Calculated properties

At the HSE06@PBE level, alpha-LiAlO2 (space group R-3m) shows a theoretical minimum direct band gap of 8.416 eV.

At the SCAN level, F7GeTl3 (space group P4/mbm, no. 127) shows a theoretical minimum direct band gap of 3.869 eV.

At the HSE06@PBE level, a 2D sheet of HfS8Sn3 shows a theoretical minimum direct band gap of 2.164 eV.

According to HSE06, Cd4AlVO8 (space group P2/m) has a theoretical minimum direct band gap of 1.469 eV.

At the PBE+D3(BJ) level, BiC2Nb (space group P63mc, no. 186) (at 1 GPa) shows a theoretical minimum direct band gap of 0.884 eV.

At the PBEsol level, CNTh (space group C2/m, no. 12) (+1% biaxial strain in the (100) plane) (remark: doubtful: the cell isn't fully relaxed) shows a theoretical minimum direct band gap of 2.105 eV.

At the HSE03 level, Sr2ZnMoO6 (space group Fm-3m) (+2% uniaxial strain along [001]) shows a theoretical minimum direct band gap of 3.470 eV.

According to HSE06@PBE, InGa2P3 (space group I-4m2) has a theoretical minimum direct band gap of 2.019 eV.

According to r2SCAN, Ta2NbVO10 (space group Pm) (+2% biaxial strain in the (100) plane) has a theoretical minimum direct band gap of 1.707 eV.

At the HSE06 level, HfSSe (space group P3m1, no. 156) (+1% uniaxial strain along [11-20]) shows a theoretical minimum direct band gap of 2.312 eV.

According to LDA, a 2D sheet of Bi2GeTe4 (+1.6% biaxial strain in its plane) has a theoretical minimum direct band gap of 0.532 eV.

According to PBE, ordered In0.5Ga0.5N (space group Cm, no. 8) has a theoretical minimum direct band gap of 0.504 eV. Experimentally, In0.5Ga0.5N (alloy, wurtzite, P63mc) has a band gap of 1.75 eV (film, 295 K, optical absorption).

At the HSEsol level, Be2S4SeZn3 (space group R3m, no. 160) shows a theoretical minimum direct band gap of 3.187 eV.

At the HSE06 level, aluminium tantalate (space group Cmmm, no. 65) shows a theoretical minimum direct band gap of 3.411 eV.

At the HSE06 level, cubic lead titanium oxide (at 10 GPa) shows a theoretical minimum direct band gap of 2.623 eV.

According to PBE, InGaS3 (space group C2/m) (-1% biaxial strain in the (100) plane) has a theoretical minimum direct band gap of 0.761 eV. In experiments on unstrained InGaS3 (P61), the band gap is 2.73 eV (imaging spectroscopic ellipsometry).